Computed values

KAlSe2 in I4/mcm was studied in PBE, where its formation enthalpy equals -1.12 eV per atom.
As measured, LaVO3 (Pnma) has a volume of 12.08 Å³/atom (diffraction). perovskite lanthanum vanadium trioxide in Pnma, #62 was studied in r2SCAN+U, where its volume per atom equals 12.2 Å³/atom.
Within LDA, Ta2NiBe2 in P4/mbm is found to have a formation enthalpy of -0.25 eV per atom.
Within r2SCAN, Cs2La2Ti3O10 in I4/mmm, #139 is found to have a B0 of 66 GPa.
Within r2SCAN+rVV10, Cs2NaPdCl6 in P4/mmm, #123 is found to have a volume per atom of 27.2 Å³/atom.
Within r2SCAN, α-PbO2-type manganous fluoride is found to have a total magnetic moment per atom of 0.00 μ_B/atom.
Within r2SCAN+rVV10, rubidium nickel trichloride in Pm-3m, #221 is found to have a density ρ of 3.74 g cm⁻³, a formation energy ΔEcp relative to the most competing phases of 42 meV atom⁻¹ and a cohesion energy of 3.54 eV per atom.
LiCo3Ge2 in P6/mmm was studied in r2SCAN, where its largest local moment equals 1.29 μ_B, its saturation magnetic polarisation Js equals 0.00 T, its magnitude of the spin polarisation P at the Fermi energy equals 0.0 % and its energy advantage of parallel spin alignment over the best alternative arrangement equals -20 meV per magnetic atom.
As measured, MnSe (F-43m) has a band gap of 3.4 eV (film). Within HSE06, manganese monoselenide in Cc, #9 is found to have a calculated Eg^dir of 2.85 eV.
Within r2SCAN, K2PdTe2 in Immm, #71 is found to have a density ρ of 4.45 g cm⁻³ and a formation energy ΔEcp relative to the most competing phases of -32 meV atom⁻¹.
Within HSE06, YCuTeSe in Pnma is found to have a calculated Eg^dir of 1.64 eV.
O2N2H4S in Fdd2 was studied in PBE, where its formation enthalpy equals -0.54 eV per atom.
Within r2SCAN, TaReSi in Ima2, #46 is found to have a volume per atom of 14.9 Å³/atom.
CeIr6B5 in P-6, #174 was studied in r2SCAN, where its total magnetic moment per atom equals 0.08 μ_B/atom.
double perovskite Sr2MgUO6 (ion: Sr, by: vacancy) was studied in the learned potential PET-OMat (on structures that it relaxed and DFT didn't), where its Sr vacancy migration barrier from a machine-learned potential equals 2.87 eV and its Em(V_Sr) for 3D percolation (MLIP) equals 2.88 eV.
Within PBE, Li3AlH6 in R-3 is found to have a total magnetic moment per atom of 0.00 μ_B/atom.